Simulation summary

rock-salt hafnium carbide, -1% isotropic strain within the (001) plane / PET-OMAD-S (machine-learned potential) (remark: without LO-TO splitting) / highest phonon wavenumber at q = 0 (without LO–TO splitting): 437 cm⁻¹
LuPdGe (space group P6_3mc, #186) / GGA-PBE / DOS within ~0.2 eV of EF: 0.688 states/eV per atom
Cs2TeSe2 (space group Cmc2_1, #36) / PET-OMAD-S (machine-learned potential) / average volume per atom: 36.3 Å3/atom
In3SbS2Se4 (space group Cm, #8), +0.5% strain applied along the [100] axis / PBE+D3(BJ) / distance from indium to the furthest atom in its first coordination sphere: 2.962 Å / mean lateral strain ε_lat: -0.135 %
Nb2MnB2 (space group P4/mbm), spins ferromagnetic / TPSS / theoretical band gap: 0.00 eV
rock-salt AgCl (space group Fm-3m), at 4 GPa / HSE06@PBE / theoretical band gap: 2.34 eV; vs expt.: AgCl (Fm-3m) at ambient pressure: band gap = 3.2 eV (indirect)
LiBiGe2O6 (space group P4/mmm, #123) / r2SCAN meta-GGA / enthalpy of formation: -1.58 eV per atom
rhenium ditelluride (ReTe2) (space group P-3m1, #164) / DFT-LDA (remark: doubtful: it includes the strain energy of another functional's geometry) / enthalpy of formation: 0.33 eV per atom
MgZnO2 (space group P-1, #2) / GGA-PBE / average volume per atom: 9.9 Å3/atom
PtNi3Si4 (space group Pm), -1.6% biaxial strain in the (001) plane / GGA-PBEsol / cell parameter a: 5.146 Å / lattice constant b: 3.354 Å / lattice constant c: 11.52 Å / density: 8.072 g/cm^3 / mean distance to the closest neighbouring atom: 2.296 Å / d_min(Ni–first shell): 2.214 Å
SrCaSn2O6 (space group P4/mmm, #123) / GGA-PBE / average volume per atom: 13.7 Å3/atom
lanthanum yttrium oxide (LaYO3) (space group P3m1, #156), -1.2% isotropic strain within the (0001) plane / HSE06@PBE / theoretical band gap: 5.97 eV
In2GaAlO6 (space group P-6m2, #187), +1% isotropic strain within the (11-20) plane / GGA-PBEsol / theoretical smallest direct gap: 2.017 eV
antifluorite magnesium plumbide, in the Mg2Sn lattice / PET-OMat-S (machine-learned potential) / vL (polycrystal): 3.741 km/s / polycrystalline transverse sound velocity: 2.020 km/s / Debye temperature from elastic constants: 225.9 K; vs expt.: unstrained Mg2Pb (Fm-3m): Debye temperature = 244 K
SnZnSi2O6 (space group C2/c, #15), +2.25% isotropic strain within the (100) plane / rSCAN (remark: doubtful) / hole effective mass (harmonic mean over directions): 5.351 m₀
Pb6S5Se (space group C2/m, #12), +1.5% isotropic strain within the (001) plane / r2SCAN meta-GGA / cell parameter a: 18.80 Å / lattice constant b: 4.313 Å / lattice constant c: 8.418 Å / density: 7.436 g/cm^3 / mean distance to the closest neighbouring atom: 2.999 Å / d_min(Pb–first shell): 2.970 Å
cubic lead hafnate / GGA-PBEsol / average volume per atom: 14.0 Å3/atom; vs expt.: PbHfO3 (Pbam): volume = 14.10 Å³/atom (100 K, diffraction)
HfVO4 (space group Pc, #7), -3% isotropic strain within the (001) plane / HSE06 hybrid DFT / magnetic moment: 0.17 μB per atom
AsRuO3 (space group R3m, #160), -0.8% isotropic strain within the (0001) plane / DFT-LDA / perpendicular strain ε⊥ along the (0001) normal: 1.340 %
Hf3Si3N8 (space group P-6, #174) / HSE06@PBE / theoretical smallest direct gap: 3.423 eV
Sc3In2N5 (space group I4/mmm, #139) / r2SCAN+D3(BJ) / enthalpy of formation: -1.34 eV per atom
Mg2ZrSiO6 (space group R3, #146) / r2SCAN meta-GGA (remark: doubtful: it includes the strain energy of another functional's geometry) / enthalpy of formation: -3.17 eV per atom
2H-SiC (space group P63mc), +3.38% shear strain between [0001] and [1-100] / revPBE / lowest zone-center optical phonon frequency (negative if imaginary): 256.3 cm⁻¹ / mean clamped-ion dielectric constant: 7.116 / mean long-wavelength refractive index: 2.668; vs expt.: unstrained SiC (2H, P63mc): refractive index = 2.6686 (at 500 nm); unstrained SiC (P63mc): electronic permittivity = 6.84 (along c, long-wavelength limit of Cauchy fit to measured indices)
TiReS4 (space group P-6m2, #187) / LDA (VWN) / DOS within ~0.2 eV of EF: 0.706 states/eV per atom